orthorhombic K2OsCl3Br3 [Fmm2, No. 42] by r2SCAN meta-GGA → D(E) averaged from about 0.2 eV below to about 0.2 eV above E_F 0.338 states/eV per atom, spin polarization near the Fermi level -99.93 %, largest single-site spin moment (m_max) 1.534 Bohr magnetons
γ-Si3N4 by r2SCAN+D3(BJ) (remark: doubtful: it includes the strain energy of another functional's geometry) → energy difference ΔE with respect to the P63/m phase 134.6 meV atom⁻¹
trigonal BiTaS2Se2 [P3m1, No. 156], under an applied pressure of 4.5 GPa by r2SCAN+rVV10 → D(E) averaged from about 0.2 eV below to about 0.2 eV above E_F 0.643 states/eV per atom
GaAl2As2P [Cm], +3.6% uniaxial strain along [100] by GGA-PBE → lattice parameter along the a axis 13.74 Å, b-axis length 3.987 Å, c-axis lattice parameter 5.629 Å, crystallographic density D_x 3.644 g cm⁻³, average nearest-neighbor distance ⟨d_NN⟩ 2.437 Å, shortest As–X distance (X in the first shell) 2.473 Å
TiTaRu2 [Fm-3m] by DFT-LDA (remark: without LO-TO splitting) → ω_max(Γ) 217 1/cm
monoclinic BaCa3O4 [C2/m, No. 12], -0.75% biaxial strain parallel to (010) by GGA-PBEsol → calculated electronic band gap 2.9 eV
Li3Cu5O4 [C2] by MACE-MPA-0 (machine-learned potential) → average volume per atom 13 A^3/atom
monoclinic CoPd3GeSi3 [Pm, No. 6] by LAK → average volume per atom 15 A^3/atom
rhombohedral NbReS2Se2 [R3m, No. 160] by PBE+D3(BJ) → D(E) averaged from about 0.2 eV below to about 0.2 eV above E_F 0.666 states/eV per atom
cubic TaN by MACE-MPA-0 (machine-learned potential) → average volume per atom 11 A^3/atom [lab value: TaN (P6/mmm): volume = 11.31 Å³/atom (diffraction)]
monoclinic As2Sb2Se3Te3 [C2/m, No. 12] by GGA-PBEsol → crystallographic density D_x 6.095 g cm⁻³, average nearest-neighbor distance ⟨d_NN⟩ 2.769 Å, lattice parameter along the a axis 19.92 Å, b-axis length 4.011 Å, c-axis lattice parameter 6.923 Å, conventional-cell β 93.62 °
rhombohedral Th2Sn3Bi3 [R-3m, No. 166], -1.5% axial strain in the [0001] direction by PET-OMat-S (machine-learned potential) → average volume per atom 29 A^3/atom
orthorhombic SrCaRu2O6 [Amm2, No. 38], +1.6% axial strain in the [001] direction by GGA-PBEsol (remark: doubtful: the k-mesh, or the interpolation on it, may be too coarse) → magnetic moment 0.0 Bohr magnetons per atom
trigonal AlBNP [P3m1, No. 156] by PW91 → lowest zone-center optical phonon frequency (negative if imaginary) 186.3 1/cm
β-Ge3N4 [P6_3/m, No. 176], +1.2% biaxial strain parallel to (0001) by GGA-PBEsol → average volume per atom 13 A^3/atom
orthorhombic NaSbSTe [Pmm2, No. 25], under an applied pressure of 6 GPa by GGA-PBE → maximum distance from Na to its first-shell neighbors 2.902 Å, ΔV/V -12.89 %